Computed values

We ran DFT (LDA) on zinc-blende SiGe [F-43m] and found that its volume per atom is 21.1 Å3/atom.
We ran DFT-r2SCAN on Be4ZnCd3Se8 [P1] and found that its average distance from Cd to its 4 nearest neighbors is 2.638 Å.
We ran BLYP on the Y-Pd-Ag compound Y2PdAg [#38] (remark: doubtful: it includes the strain energy of another functional's geometry) and found that its E_form is -0.69 eV per atom.
When 1T-TiSe2 [P-3m1] is calculated with r2SCAN+D3(BJ) (remark: without LO-TO splitting), the highest Γ-point phonon frequency is 306 cm⁻¹.
When the Ag-Pd-Sn compound Ag2Pd3Sn2 [#160] is calculated with OFR2, the mean density of states in a window of roughly ±0.2 eV centred on E_F is 0.310 states/eV per atom.
We ran DFT-PBEsol on La5YO9 (lanthanum yttrium oxide) [#157] and found that its volume per atom is 15.5 Å3/atom.
We ran MACE-MPA-0 (machine-learned potential) on Ga2Te5 [I4/m] (+2.25% uniaxial strain along [100]) and found that its lowest zone-center optical phonon frequency (negative if imaginary) is 52.86 cm⁻¹.
We ran DFT-HSE06 on RbBeSb (rubidium beryllium antimonide) [#187] and found that its calculated E_g (direct) is 1.542 eV and its hole effective mass m_h* harmonically averaged over directions is 0.301 m0.
When LiLa2AuO2Te2 [#115] is calculated with MACE-MPA-0 (machine-learned potential), the E_form is -2.15 eV per atom.
We ran PET-MAD-S 1.6 (machine-learned potential) on chalcopyrite CuAlS2 [I-42d] and found that its volume per atom is 18.4 Å3/atom. As measured, it has a volume of 18.38 Å³/atom (diffraction).
When CaIrRuGe2 (calcium iridium ruthenium germanide) [#119] is calculated with DFT-r2SCAN, the volume per atom is 18.0 Å3/atom.
We ran SevenNet-l3i5 (machine-learned potential) on the Sc-Rh-Ni compound Sc3RhNi2 [#123] and found that its volume per atom is 16.2 Å3/atom.